HSE gives indium on the zirconium site (InZr) (6-fold site) in orthorhombic Ge2N8SiZr3 in Imm2 (1 in 6) a substitution energy of 5.99 eV.
HSE12s gives a (010)-oriented surface of orthorhombic Ag2CoSc3 in Cmmm (20.5 Å film) (remark: doubtful: it includes the strain energy of another functional's geometry) a surface energy of 1.46 J/m².
r2SCAN+SOC gives hexagonal Cu6TaTi2 in P6/mmm a density of states within about 0.4 eV of the Fermi level of 0.515 states/eV per atom.
r²SCAN predicts that a neutral In-on-Al antisite in Y5InAl2 in Fmmm (32-atom cell) has a mean outward shift of the defect site's first shell of neighbours of 0.051 Å and a largest shift of a host atom of 0.072 Å.
GGA-PBEsol gives lutetium on the vanadium site (Lu(V)) in CsCl-type RuV (25% Lu) (remark: doubtful) a spin polarisation near the Fermi level of 11.32 %, a net spin moment of the cell of 0.586 μB and a largest spin moment on one atom of 0.207 μB.
GGA-PBEsol predicts that c-boron phosphide has a median energy of the optical transitions of 5.891 eV.
HSE gives a (11-20)-oriented surface of trigonal F6Rb2Rh in P-3m1 (5.9 Å film) a largest spin moment on one atom of 0.662 μB.
MS2 predicts that ZrNbO4F in C2/m has a theoretical band gap of 4.28 eV.
r²SCAN gives a (010)-oriented surface of monoclinic Ge4Hf2Ti3 in P21/c (10.3 Å film) a work function of 3.41 eV.
GGA-PBEsol gives rhenium on the zirconium site (ReZr) in tetragonal barium zirconate in I4/mcm (1 in 6) a substitution energy of 6.40 eV.
HSEsol predicts that a (0001)-oriented surface of trigonal ordered W0.5Mo0.5Ru3 in P-3m1 (8.6 Å film) (remark: doubtful: it includes the strain energy of another functional's geometry) has a surface energy of 2.96 J/m².
PET-OMat-S (machine-learned potential) predicts that orthorhombic Ag2FeSe4Sn in Pmn21 (remark: not the ground state) has a shear modulus (Hill average) of 12.80 GPa, a Young's modulus (Hill average) of 35.07 GPa, a Poisson's ratio (Hill average) of 0.370, a longitudinal speed of sound in a polycrystal of 3.371 km/s, a transverse speed of sound in a polycrystal of 1.533 km/s and an elastic Debye temperature of 171.7 K.
GGA-PBEsol predicts that germanium on the silicon site (GeSi) in anticotunnite magnesium silicide (1 in 16) has a density of states within about 0.4 eV of the Fermi level of 0.229 states/eV per atom.
PET-OMAD-S (machine-learned potential) gives monoclinic ordered Si4Sn1.5Ge1.5C in C2 a transverse speed of sound in a polycrystal of 3.198 km/s and an elastic Debye temperature of 393.0 K.
SevenNet-l3i5 (machine-learned potential) predicts that InBi in P4/nmm has a volume of 31.4 Å³ per atom. Experimentally, InBi (P4/nmm) has a volume of 29.88 Å³/atom (diffraction).
PET-OMat-S (machine-learned potential) predicts that a neutral In vacancy in InAl3P3As in Cm (48-atom cell, from the pure elements) has a defect formation energy of 4.18 eV.